First-principles data

F6 Sc1 V1 (Fm-3m), Vac_F×, 32-site supercell
functional: r2SCAN
average nearest-neighbor outward relaxation at the defect site: 0.062 Å
maximum displacement of a host atom from its unrelaxed position: 0.232 Å

Co1 Ir4(110) slab (I4/m), t_film = 12.6 Å
functional: LDA
density of electronic states g(E) within roughly 0.2 eV on either side of the Fermi level: 1.340 states/eV per atom
degree of spin polarisation around E_F: -8.61 %
highest spin magnetic moment among all atomic sites: 0.877 μ_B

HgVO3 (P-1), sheet, 2 layers
functional: r2SCAN+D3(BJ)
cleavage energy: 0.80 J/m^2

As8 Ir1 Pd3(0001) slab (R-3), t_film = 10.4 Å
functional: MGGAC
workfunction: 5.09 eV

Pb4 S1 Se3(010) slab (C2/m), t_film = 4.3 Å
functional: PBEsol
specific surface energy: 0.27 J/m^2

Pd5HgSe (P4/mmm)
functional: r2SCAN
a-axis length: 4.038 Å
length of lattice vector c: 7.116 Å
experiment: a = 4.013, c = 7.039 Å (powder XRD)

TaWN (P4/nmm), Sb substituting for Ta, 1 in 8
functional: r2SCAN
remark: doubtful
substitutional energy: 5.46 eV

Al1 Si1 Sr1 Zn2(100) slab (I4mm), t_film = 8.5 Å
functional: HSE12s
workfunction: 3.55 eV